Computed values

C49 TiSi2 (Cmcm), (001) surface, 5.3 Å film by revPBE → work function φ 4.2 eV; vs expt.: TiSi2 (Fddd): work function 3.95 eV
rock-salt SnSe (Fm-3m), (110) surface, 6.3 Å film by DFT (PBEsol) → work function φ 4.1 eV; vs expt.: SnSe (Pnma): work function 3.9 eV
cubic BAs (110) surface (F-43m, #216), thickness t = 5.1 Å by r2SCAN+D3(BJ) → work function φ 5.7 eV
RuCuAl₄ (100) surface (I422, #97), thickness t = 8.9 Å by DFT (PBEsol) → work function φ 4.3 eV
CaFe₂P₂ (101) surface (I4/mmm, #139), thickness t = 7.1 Å by vdW-DF (remark: doubtful) → work function φ 4.6 eV
LuH₂, thin (111)-oriented layer, around 14 angstroms thick, outermost hydrogen swapped out for bromine by DFT (PBE) → work function φ 3.7 eV
VSnS₂Se₂ (Pm, #6), two-dimensional crystal, 1 monolayer by PBE+D3(BJ) (remark: doubtful) → work function φ 5.5 eV
TlBiTe₂ (11-20) surface (R-3m, #166), thickness t = 11.2 Å by DFT (PBEsol) (remark: doubtful) → work function φ 4.3 eV
Co2Ag2Al3 (Cm), (010) surface, 7.1 Å film by DFT (PBE) → work function φ 4.2 eV
rock-salt HfN (110) surface, thickness t = 14.5 Å by DFT-LDA → work function φ 3.9 eV; vs expt.: HfN (Fm-3m): work function 3.7 eV
TiMoN₂ (10-10) surface (P-3m1, #164), thickness t = 9.8 Å by revPBE → work function φ 4.0 eV
Ni₂TlS₂ (100) surface (I4/mmm, #139), thickness t = 7.4 Å by DFT-LDA → work function φ 4.7 eV
hcp Cu (0001) surface, thickness t = 10.3 Å by PBE+D3 → work function φ 4.4 eV; vs expt.: Cu (Fm-3m): work function 4.8 eV (photoelectric)
rock-salt InN (Fm-3m), (110) surface, 11.5 Å film by HSE06 hybrid DFT → work function φ 4.7 eV
Nb (001) surface, thickness t = 4.9 Å by DFT (PBE) → work function φ 3.7 eV; vs expt.: work function 4.02 eV (bcc, single crystal, (001) face)
TiGe₂, thin (010)-oriented layer, around 11 angstroms thick, outermost germanium swapped out for aluminum by DFT (PBEsol) → work function φ 4.5 eV
FeSi-type RuSi (001) surface, thickness t = 9.4 Å by RPBE → work function φ 4.5 eV
C (R-3m, #166), two-dimensional crystal, 3-layer by rev-vdW-DF2 (remark: doubtful) → work function φ 4.5 eV; vs expt.: C (P63/mmc): work function 4.8 eV (film, 7 layers, Kelvin probe force microscopy in ultra-high vacuum)
AlZr (11-20) surface (P-6m2, #187), thickness t = 7.7 Å by r2SCAN meta-GGA → work function φ 3.1 eV
ordered PdGe₀.₅Si₀.₅ (100) surface (Pmn2₁, #31), thickness t = 5.2 Å by DFT-LDA → work function φ 4.8 eV
BiTaSe₄, two-dimensional crystal by rev-vdW-DF2 → work function φ 5.7 eV
ZrNCl, point defect V_N (q = 0) in a sheet, simulation box of 24 atoms by revTPSS (remark: doubtful) → work function φ 4.5 eV
CoPtSi₄ (101) surface (P4/mmm, #123), thickness t = 12.8 Å by DFT (PBE) → work function φ 4.9 eV
Sb, thin (0001)-oriented layer, with a thickness of about 7 Å by WC → work function φ 4.4 eV